Computed values

When BaSrGe in F-43m, No. 216 is calculated with SCAN, the theoretical VBM–CBM gap is 0.35 eV.
When Ba2Ca7 in P-31m is calculated with HSE, the near-Fermi-level density of states (DOS, window half-width ≈ 0.4 eV) is 0.957 states/eV per atom.
When RhPt5 in P4/mmm, No. 123 is calculated with PET-MAD-S 1.6 (machine-learned potential), the average volume per atom is 15.1 Å³ per atom.
When Ta3Nb4Rh(110) in P4/mmm, No. 123 (11.5 Å thick) is calculated with HISS, the work function is 4.64 eV.
When Rb2KTa3O9 in P3m1 is calculated with GGA-PBEsol, the stiffness matrix element C44 is 43.58 GPa, the frequency of the highest optical mode at Γ in the computed cell is 864.4 cm-1, the polycrystalline Poisson's ratio ν (Hill average) is 0.340, the longitudinal acoustic velocity (polycrystalline average) is 5.497 km s⁻¹, the shear sound speed (polycrystalline) is 2.705 km s⁻¹ and the elastic Debye temperature θD is 385.3 K.
When a Ge-for-P substitution (6-fold site) in Ca3Al2P4 in C2/c, No. 15 (1 of 16 replaced) is calculated with GGA-PBEsol, the substitution energy is 2.32 eV.
In the lab, undoped NiMoO4 (P2/c) shows a band gap of 1.7 eV (polycrystal, 295 K, optical reflectance edge). When a Hf-for-Mo substitution in wolframite-type nickel(II) molybdate (1 of 4 replaced) is calculated with HSE (remark: not the ground state; doubtful), the theoretical widest DOS gap near the Fermi level EF is 0.898 eV.
When a neutral Zr vacancy (15-fold site) in Zr3InC in C2/m (30-atom cell, from the pure elements) is calculated with PET-OMAD-S (machine-learned potential), the E_f is 4.09 eV.
When Ti2NbAl9 in Immm, No. 71 is calculated with HSEsol, the near-Fermi-level density of states (DOS, window half-width ≈ 0.4 eV) is 0.283 states/eV per atom.
When a Be-for-Si substitution (site 2 of 2) in silicon(IV) oxide in P212121, No. 19 (x_Be = 6.25%) is calculated with GGA-PBEsol, the net spin magnetic moment per cell is 2 Bohr magnetons and the largest on-site spin moment is 0.360 Bohr magnetons.
When a neutral Ge vacancy defect in Sr3GeO5 in P-43m, No. 215 (36-atom supercell) is calculated with GGA-PBEsol, the net spin magnetic moment per cell is 4 Bohr magnetons and the largest on-site spin moment is 0.594 Bohr magnetons.
When La2SnGe2 in P4/mbm is calculated with revTPSS (remark: doubtful: it includes the strain energy of another functional's geometry), the enthalpy of formation is -0.91 eV/atom.
We ran HSE on CaHCl2 in P-1, No. 2 and found that its theoretical widest DOS gap near the Fermi level EF is 7.393 eV and its theoretical E_LUMO − E_HOMO is 7.393 eV.
When a (001) film of MnSi2 (about 15 Å thick, with Ge for the outermost Si) is calculated with GGA-PBEsol, the work function is 4.86 eV.
When Y3GaSe2(010) in Immm, No. 71 (11.5 Å thick) is calculated with HSE (remark: doubtful: it includes the strain energy of another functional's geometry), the γ_surf is 0.68 J/m2.
When a Ti-for-Sn substitution in Sc3SnO in C2/m, No. 12 (1 of 6 replaced) is calculated with r²SCAN, the substitution energy is 1.53 eV.